Computed values

## (010)-oriented Pb4SnSe4Te surface in Cm, 8.7 Å thick film
DFT-HSE06 results
calculated energy band gap: 1.41 eV
experiment: bulk Pb4SnSe4Te (alloy, Fm-3m): band gap 0.14 eV (300 K, handbook value)

## NaAlSe2 in I-42d, P substituting for Se, 1 in 16
DFT-PBEsol results
net spin magnetization integrated over the cell: 1 μ_B
maximum spin magnetic moment on a single atom: 0.412 μ_B